Simulation summary

Experiment gives unstrained GeBi4Te7 (P-3m1) a band gap of 0.21 eV (powder, temperature dependence of resistivity in the intrinsic region). GeBi₄Te₇ [P3̄m1, trigonal] (ε_[0001] = -1.5%, uniaxial) was studied in HSE, where its computed direct gap Eg,dir equals 0.644 eV.
A sheet of Sb6STe8 (+0.8% biaxial strain in its plane) was studied in HSE03, where its computed direct gap Eg,dir equals 1.067 eV.
When AgGaSe2 (I-42d) is measured, the band gap is 1.8 eV (chalcopyrite, 298 K). chalcopyrite silver gallium selenide [I4̄2d, tetragonal] was studied in GGA-PBE, where its computed direct gap Eg,dir equals 0.195 eV.
ordered CuCl₀.₂₅I₀.₇₅ [Cm, monoclinic] was studied in GFN1-xTB (tight binding), where its computed direct gap Eg,dir equals 2.228 eV.
Within HSE06@PBE, SnSi₅C₆ [Cm, monoclinic] (uniaxial [001] strain of +1.5%, laterally clamped) is found to have a computed direct gap Eg,dir of 3.308 eV.
Ca₂SbTaO₆ [I4/m, tetragonal] was studied in RPBE, where its computed direct gap Eg,dir equals 1.698 eV.
Within SCAN, Al₂BP₃ [P3m1, trigonal] is found to have a computed direct gap Eg,dir of 1.634 eV.
Within GGA-PBE, Pb₂SnTiO₆ [R3m, rhombohedral] is found to have a computed direct gap Eg,dir of 2.573 eV.
In experiments on PbHfO3 (perovskite, Pbam) at ambient pressure, the band gap is 3.4 eV (optical measurement). cubic lead hafnate [Pm3̄m, cubic] (P = 4 GPa) was studied in HSE06@PBE, where its computed direct gap Eg,dir equals 3.532 eV.
Sn2ZrTiO6 [P4mm] was studied in HSE, where its computed direct gap Eg,dir equals 2.816 eV.
In the lab, unstrained PbF2 (Fm-3m) shows a band gap of 5.84 eV (298 K, reflectance). α-lead fluoride (+0.5% (010) biaxial strain) was studied in HSE06@PBE, where its computed direct gap Eg,dir equals 5.784 eV.
Within HSE06@PBE, Mg₂SnSiN₄ [I4̄, tetragonal] (+1.5% (001) biaxial strain) is found to have a computed direct gap Eg,dir of 3.642 eV.
Within GGA-PBEsol, LuYSc2O6 [P4/mmm] is found to have a computed direct gap Eg,dir of 2.500 eV.
Within rev-vdW-DF2, CdPbO₂ [P4mm, tetragonal] (P = 4.5 GPa) is found to have a computed direct gap Eg,dir of 1.367 eV.
Within HSE06@PBE, cubic calcium stannate is found to have a computed direct gap Eg,dir of 4.018 eV.
Within GGA-PBE, CdSnSiGeO₇ [P1, triclinic] (+1% (001) biaxial strain) is found to have a computed direct gap Eg,dir of 2.155 eV.